DFT results

| Crystal | Symmetry | System | lab value | Method | Remark | Result |
|---|---|---|---|---|---|---|
| In$_{2}$SbBi | I$\bar{4}$2d | - | - | HSEsol | - | theoretical bandgap 0.00 eV |
| Sn$_{7}$Ge$_{4}$Si | P3m1 | +1.6% equibiaxial strain in (0001) | - | r2SCAN | - | density of states N(E) averaged over approximately E$_{F}$ ± 0.4 eV 0.094 states/eV per atom; E$_{strain}$ 5.087 meV atom⁻¹; average of the two in-plane principal stresses (tension taken as positive) 1.670 GPa |
| Ni$_{2}$Cu$_{2}$Al | I4/mmm | +1% equibiaxial strain in (001) | - | PBEsol | - | density of states N(E) averaged over approximately E$_{F}$ ± 0.2 eV 0.460 states/eV per atom; E$_{strain}$ 0.719 meV atom⁻¹; average of the two in-plane principal stresses (tension taken as positive) 0.886 GPa |
| RbCO$_{3}$ | R$\bar{3}$c | - | - | LDA | - | wavenumber of the lowest-lying optical phonon at the Brillouin zone centre (negative if imaginary) 40.50 1/cm |
| CsRbTe | F$\bar{4}$3m | - | - | HSE06 | - | formation energy per atom -1.12 eV/atom |
| γ′-Ni$_{3}$Al | Pm$\bar{3}$m | +1% uniaxial strain parallel to [001] | unstrained Ni3Al (cubic Cu3Au type (L1_2), Pm-3m): ordered moment 0.075 μB (for Ni, magnetisation) | WC | - | density of states N(E) averaged over approximately E$_{F}$ ± 0.2 eV 1.082 states/eV per atom; Fermi velocity averaged over the Fermi surface 2.167 10⁵ m/s; spin polarization near the Fermi level -17.73 %; maximum local spin moment 0.148 μB |
| ScGaBi$_{2}$S$_{6}$ | Pm | - | - | DD-RSH-CAM | - | theoretical direct gap E$_{g}$,dir 1.783 eV |
| ZrCrN | P4/nmm | - | - | SCAN | - | formation energy per atom -1.23 eV/atom |
| Ag$_{2}$CdSiSe$_{4}$ | I$\bar{4}$2m | - | - | rMS-RPBEl | - | CBM effective mass 0.10 m_e |
| CsRbK2Cd4As4 | C2/m | - | - | BEEF-vdW | - | wavenumber of the lowest-lying optical phonon at the Brillouin zone centre (negative if imaginary) 33.51 1/cm |
| CaNiPt$_{2}$Al$_{2}$ | Cmmm | - | - | r2SCAN | - | average volume per atom 16.6 Å3/atom |
| ordered Ir$_{2}$NiAl$_{0.5}$In$_{2.5}$ | I4/mmm | - | - | MACE-MPA-0 (machine-learned potential) | - | formation energy per atom -0.17 eV/atom |
| Pb$_{2}$CdSeS$_{2}$ | C2/c | - | - | HSE06 | - | theoretical bandgap 1.08 eV |
| Zr$_{7}$Mo | P4/mmm | in the Ta$_{7}$Mo lattice | - | r2SCAN | - | density of states N(E) averaged over approximately E$_{F}$ ± 0.2 eV 1.202 states/eV per atom |
| Cd$_{2}$BeSSe$_{2}$ | P3m1 | - | - | PET-OMat-S (machine-learned potential) | - | average volume per atom 24.3 Å3/atom |
| CdZn3S3Te | Cm | -1.5% uniaxial strain along [100] | - | r2SCAN | - | average volume per atom 22.9 Å3/atom |
| VPd2 | Immm | - | - | LDA | - | density of states N(E) averaged over approximately E$_{F}$ ± 0.2 eV 0.843 states/eV per atom; Fermi velocity averaged over the Fermi surface 3.966 10⁵ m/s |
| InSCl | P2$_{1}$/m | - | - | rVV10 | doubtful: it relaxed to a cell whose proportions differ from the given one's by over 8% | wavenumber of the lowest-lying optical phonon at the Brillouin zone centre (negative if imaginary) 45.67 1/cm |
| Zr$_{2}$Mo$_{3}$N$_{5}$ | P$\bar{6}$m2 | - | - | PBEsol | - | average volume per atom 10.7 Å3/atom |
| ordered Cd$_{0.5}$Zn$_{0.5}$S | P3m1 | +1% equibiaxial strain in (0001) | - | PBEsol | - | theoretical direct gap E$_{g}$,dir 1.310 eV |
| ZnAg | R$\bar{3}$m | - | ZnAg (Pm-3m): volume 15.72 Å³/atom (diffraction) | LDA | - | average volume per atom 14.8 Å3/atom |
| BaAu$_{3}$Si | Pm$\bar{3}$m | - | - | PBEsol | - | Hill-averaged Poisson ratio 0.404 |
| ordered PbSe$_{0.5}$Te$_{0.5}$ | R$\bar{3}$m | - | - | PBEsol | without LO-TO splitting | top zone-centre optical mode 123 1/cm |
| La3In2 | Immm | -2.4% biaxial strain in the (010) plane | - | PET-OMAD-S (machine-learned potential) | without LO-TO splitting | top zone-centre optical mode 157 1/cm |